First-principles data

Q: What does GGA-PBEsol give for GdZnTl (P6$_{3}$/mmc) (+0.8% biaxial strain in the (0001) plane)?
A: The magnetic moment per atom is 2.5 μ_B/atom.

Q: What does GGA-PBE give for Fe$_{3}$Co$_{3}$Ni$_{4}$ (P4mm)?
A: The magnetic moment per atom is 1.5 μ_B/atom.
In experiments on Fe3Co3Ni4 (alloy, Fm-3m), the saturation moment per atom is 1.459 μB (saturation magnetisation from 60-300 K extrapolated to 0 K).

Task: estimate the RPBE result for Fe3CoB4 (Pm) (-1.5% uniaxial strain along [010]).
Answer: magnetic moment per atom 0.5 μ_B/atom

Task: estimate the PBE+rVV10L result for CdCl2-type CoCl$_{2}$ (R$\bar{3}$m).
Answer: magnetic moment per atom 1.0 μ_B/atom